crystal  space group  method  result  experiment
FeTi3S6  P-31c, no. 163  r2SCAN  net magnetic moment 0.22 μB/atom  FeTi3S6 (phase not stated): saturation moment per atom 0.21 μB (saturation moment, per intercalated metal atom)
MgSiF6  R-3, no. 148  r2SCAN+rVV10  volume 10.8 Å³/atom  -
Hf2Zr2Mo3Mn5  R-3m  PBEsol+DMFT at 600 K with a fixed double counting  magnetic ions' share of the states at the poorer edge of the gap by DMFT, taken as 0 if there is no gap or a wide band sets it 0.00 %  -
TaF3  R-3m  the learned potential PET-MAD, at its own relaxed structure and not DFT's  volume in a learned potential, at its own relaxed structure 16.93 Å³ per atom; formation energy in a learned potential, at its own relaxed structures -2.581 eV per atom; energy above rivals in a learned potential, at its own relaxed structures 556 meV per atom  -
Ca2CuFeO3S  P4/nmm, no. 129  HSE06  calculated band gap 2.55 eV  -
Fe2SiO4  I-42d, no. 122  HSE06  volume 11.9 Å³/atom  Fe2SiO4 (Pnma): volume 10.97 Å³/atom (293 K, diffraction)
Y3N  P-3m1, no. 164  r2SCAN  density 4.93 g/cm³; energy above competing phases 21 meV/atom; cohesive energy 5.25 eV/atom; states at Fermi level 0.44 per eV per atom  -
LiTi2Te4  R-3m, no. 166  r2SCAN+rVV10  volume 27.2 Å³/atom  -
inverse Heusler Fe2CoGa  -  r2SCAN  shear modulus 58 GPa; Young's modulus 156 GPa  -
MnF3  I4_1/a, no. 88  r2SCAN+U+rVV10  density 2.68 g/cm³; energy above competing phases 43 meV/atom  MnF3 (triclinic, distorted rhombohedral, P-1): density 3.66 g/cm³ (powder, X-ray diffraction)
CdGa6GeAs8  P-42m, no. 111  G0W0@HSE06 with spin-orbit coupling  inversion energy by G0W0 (negative if inverted) 0.88 eV; margin of the class by G0W0 0.88 eV; lasting inversion energy by G0W0 0.88 eV  -
YPtGe  I4_1md, no. 109  r2SCAN  volume 20.9 Å³/atom  -